P12PrRu4 [Im-3]; LAK; lattice constant a 8.136 Å; vs experiment: a = 8.049 Å (skutterudite)
tephroite (Mn2O4Si); r²SCANh; lattice constant a 10.531 Å; lattice constant b 6.244 Å; lattice constant c 4.885 Å; vs experiment: a = 10.6, b = 6.258, c = 4.903 Å (diffraction, on the paper's own axes)
Li2In2SiSe6 [Cc]; r²SCANh; lattice constant a 12.742 Å; lattice constant b 7.447 Å; lattice constant c 12.683 Å; cell angle β 109.69 degrees; vs experiment: a = 12.621, b = 7.379, c = 12.58 Å (single crystal, 296 K, single-crystal diffraction, on the paper's own axes)
rock-salt HoN; SCAN; lattice constant a 4.837 Å; vs experiment: a = 4.874 Å (NaCl type)
GeK4P4S12 [C2/c]; rev-vdW-DF2; lattice constant a 11.965 Å; lattice constant b 7.763 Å; lattice constant c 23.266 Å; cell angle β 99.60 degrees
Ga4Mn [Im-3m]; HSE06; lattice constant a 5.658 Å; vs experiment: a = 5.596 Å (cubic PtHg4 type, 300 K, powder X-ray diffraction)
AgCs2S4V [Fddd]; r²SCANh; lattice constant a 5.864 Å; lattice constant b 14.134 Å; lattice constant c 24.444 Å; vs experiment: a = 5.846, b = 13.943, c = 24.241 Å (on the paper's own axes)
Na2O7Ti3 [P21/m]; optB88-vdW; lattice constant a 8.574 Å; lattice constant b 3.800 Å; lattice constant c 9.173 Å; cell angle β 101.80 degrees